DFT results

La₄AgIn (#123) by DFT (r2SCAN) → formation energy from the elements -0.3 eV atom⁻¹
Zr₂CuSb₃ (#115) by DFT (r2SCAN) → formation energy from the elements -0.5 eV atom⁻¹
VP (#109) by DFT (r2SCAN) → formation energy from the elements -0.9 eV atom⁻¹; vs experiment: VP (P63/mmc): formation enthalpy -255.2 kJ/mol (298 K, relative to red phosphorus)
Rb2MnPdBr6 (Fm-3m) by r2SCAN+U+rVV10 → formation energy from the elements -1.3 eV atom⁻¹
Sr₁₀Al₂ClF₂₅ (#227) by DFT (r2SCAN) → formation energy from the elements -4.1 eV atom⁻¹
Cs₂Sc₂ZrS₆ (#12) by r2SCAN+rVV10 → formation energy from the elements -2.0 eV atom⁻¹
C19H15ClN4O (Cc) by r2SCAN+rVV10 → formation energy from the elements -0.1 eV atom⁻¹
Sc2BiSe (R3m) by DFT (r2SCAN) → formation energy from the elements -1.2 eV atom⁻¹
Hf₆FeSe₂ (#189) by DFT (r2SCAN) → formation energy from the elements -0.6 eV atom⁻¹
Cr(NH₃)₃Br₃ (#2) by r2SCAN+U+rVV10 → formation energy from the elements -0.7 eV atom⁻¹
NaVMoO₆ (#8) by DFT (r2SCAN) → formation energy from the elements -2.3 eV atom⁻¹
NaBrO₂ (#14) by DFT (r2SCAN) → formation energy from the elements -0.6 eV atom⁻¹
Na6PuO6 (R-3) by DFT (r2SCAN) → formation energy from the elements -2.1 eV atom⁻¹
BaYb2Se4 (Pnma) by r2SCAN+rVV10 → formation energy from the elements -2.1 eV atom⁻¹
hP16-WB₃ by DFT (r2SCAN) → formation energy from the elements -0.3 eV atom⁻¹
BaAu₃As₃ (#223) by r2SCAN+rVV10 → formation energy from the elements -0.4 eV atom⁻¹
Cs₂CaEuBi₂ (#115) by r2SCAN+rVV10 → formation energy from the elements -0.9 eV atom⁻¹
LiInAl₂Cl₈ (#164) by r2SCAN+rVV10 → formation energy from the elements -1.7 eV atom⁻¹
C₁₂H₁₂CoN₁₀O₂ (#41) by r2SCAN+rVV10 → formation energy from the elements -0.1 eV atom⁻¹
Ti₃Ta₂NbC₆ (#12) by DFT (r2SCAN) → formation energy from the elements -0.9 eV atom⁻¹
Fe₂CrO₅ (#63) by r2SCAN+U → formation energy from the elements -1.8 eV atom⁻¹
MgPt₃ (#139) by DFT (r2SCAN) → formation energy from the elements -0.6 eV atom⁻¹; vs experiment: MgPt3 (Pm-3m): formation enthalpy -178 kJ/mol (powder, 298 K, solution calorimetry in tin)
Ti₅Sb (#189) by DFT (r2SCAN) → formation energy from the elements -0.2 eV atom⁻¹
Tl₂HgPu₃O₁₂ (#12) by DFT (r2SCAN) → formation energy from the elements -1.9 eV atom⁻¹
ErNiSn (Pnma) by DFT (r2SCAN) → formation energy from the elements -0.7 eV atom⁻¹
Pd9Cu2Au (P4/mmm) by DFT (r2SCAN) → formation energy from the elements -0.1 eV atom⁻¹
RbPuSn₂F₈ (#10) by r2SCAN+rVV10 → formation energy from the elements -3.1 eV atom⁻¹
SrVF₄ (#15) by r2SCAN+U → formation energy from the elements -3.6 eV atom⁻¹
Sc5Bi2As (Pnma) by DFT (r2SCAN) → formation energy from the elements -0.9 eV atom⁻¹
MgCo3B2 (P6422) by DFT (r2SCAN) → formation energy from the elements -0.2 eV atom⁻¹
CeCr₂VO₆ (#146) by r2SCAN+U → formation energy from the elements -2.7 eV atom⁻¹
Cu₂Ag₂Zn₃ (#12) by DFT (r2SCAN) → formation energy from the elements 0.0 eV atom⁻¹